{"formula": "SnMgO2", "case": "isolated sheet, isotropic in-plane strain of +1%", "xc": "PBE", "electron effective mass [mₑ]": 0.89}
{"formula": "Cs2AgBiF6", "sg": "Fm-3m", "xc": "AM05", "electron effective mass [mₑ]": 0.70}
{"formula": "Ga3InO6", "sg": "Cm", "case": "under an applied pressure of 4 GPa", "xc": "optB88-vdW", "electron effective mass [mₑ]": 0.20}
{"formula": "Ag2Li2Ta3NbO12", "sg": "R3", "xc": "PBEsol", "electron effective mass [mₑ]": 1.08}
{"formula": "HfZrTi2O8", "sg": "C222", "case": "uniaxially strained by +3% along [010]", "xc": "PBE", "remark": "doubtful", "electron effective mass [mₑ]": 0.87}
{"formula": "Zn3GeO4", "sg": "R3m", "xc": "LDA", "electron effective mass [mₑ]": 0.16}
{"formula": "M'-lutetium tantalate", "sg": "P2/c", "case": "under biaxial strain of +3% in the (001) plane, other dimensions fixed", "xc": "PBEsol", "electron effective mass [mₑ]": 2.32}
{"formula": "Mg2Zn3O5", "sg": "I-4m2", "case": "uniaxial ε_[001] = +1.5%, ε⊥ = 0", "xc": "PBEsol", "remark": "doubtful: the differences between the cells may be largely numerical noise or rounding", "electron effective mass [mₑ]": 0.23}
{"formula": "CdPbSeTe", "sg": "P3m1", "xc": "PBE", "electron effective mass [mₑ]": 0.36}
{"formula": "Mg2GeSiN4", "sg": "Pc", "case": "-1% uniaxial strain along [100]", "xc": "LDA", "electron effective mass [mₑ]": 0.32}
{"formula": "γ-indium monoselenide", "xc": "PBE+D3(BJ)", "electron effective mass [mₑ]": 0.06, "observed": "electron mass = 0.138 m_e (gamma polytype, rhombohedral, in the basal plane, cyclotron mass measurement)"}
{"formula": "NaHP2O6", "sg": "R32", "xc": "PBEsol", "electron effective mass [mₑ]": 0.30}
{"formula": "Hf2Zr3O10", "sg": "R-3m", "case": "+1% (0001) biaxial strain", "xc": "PBEsol", "electron effective mass [mₑ]": 0.85}
{"formula": "Sr2HfZrO6", "sg": "Fm-3m", "xc": "SCAN", "electron effective mass [mₑ]": 0.50}
{"formula": "SnPtS4", "sg": "P-3m1", "case": "under biaxial strain of +2% in the (0001) plane, other dimensions fixed", "xc": "PBE+D3(BJ)", "electron effective mass [mₑ]": 0.42}
{"formula": "tetragonal lead tungstate", "case": "under an applied pressure of 6 GPa", "xc": "r2SCAN", "electron effective mass [mₑ]": 0.99}